crystal & space group & functional & remark & result & measured \\
\hline
tetragonal MgScZr & I4mm & PET-OMat-S (machine-learned potential) & - & shear modulus (Hill average) 28.02 GPa; Young's modulus (Hill average) 71.57 GPa; elastic constant C11 98.56 GPa; elastic constant C12 21.57 GPa; elastic constant C13 45.65 GPa; elastic constant C33 61.87 GPa & - \\
Pt2AuZn3 & P4/mmm & PET-OMat-S (machine-learned potential) & - & shear modulus (Hill average) 42.37 GPa; Young's modulus (Hill average) 115.7 GPa; elastic constant C11 221.5 GPa; elastic constant C12 99.35 GPa; elastic constant C13 124.6 GPa; elastic constant C33 161.0 GPa & - \\
GaVO4 & Pnc2 & DFT (PBEsol) & - & shear modulus (Hill average) 65.62 GPa; Young's modulus (Hill average) 176.7 GPa; Poisson's ratio (Hill average) 0.346 & - \\
Sb2OSSe & C2/m & SevenNet-0+D3(BJ) (machine-learned potential) & - & shear modulus (Hill average) 14.23 GPa; Young's modulus (Hill average) 37.17 GPa; Poisson's ratio (Hill average) 0.306 & - \\
Mg2HgZnSe4 & I-4 & DFT (PBEsol) & - & shear modulus (Hill average) 17.01 GPa; Young's modulus (Hill average) 46.03 GPa; highest zone-centre vibration of the computed cell 297.3 cm⁻¹; energy of mixing from Hg3ZnSe4 and Mg3ZnSe4 in the I-42m structure 3.846 meV/atom; Poisson's ratio (Hill average) 0.353; longitudinal speed of sound in a polycrystal 3.846 km/s & - \\
hexagonal Hf6CrPb2 & P-62m & PET-OMat-S (machine-learned potential) & - & shear modulus (Hill average) 42.70 GPa; Young's modulus (Hill average) 111.8 GPa; elastic constant C11 140.3 GPa; elastic constant C12 70.29 GPa; elastic constant C13 82.47 GPa; elastic constant C33 128.1 GPa & - \\
BaZrO3 & I4/mcm & CHGNet 0.3.0 (machine-learned potential) & doubtful & shear modulus (Hill average) 70.84 GPa; Young's modulus (Hill average) 184.0 GPa; elastic constant C11 244.1 GPa; elastic constant C12 135.3 GPa; elastic constant C13 82.65 GPa; elastic constant C33 282.1 GPa & BaZrO3 (Pm-3m): Young's modulus = 243 GPa; BaZrO3 (cubic perovskite, Pm-3m): shear modulus = 103 GPa \\
orthorhombic Rb2AgBr3Cl & Amm2 & PET-OMat-S (machine-learned potential) & - & shear modulus (Hill average) 5.01 GPa; Young's modulus (Hill average) 12.62 GPa; Poisson's ratio (Hill average) 0.261 & - \\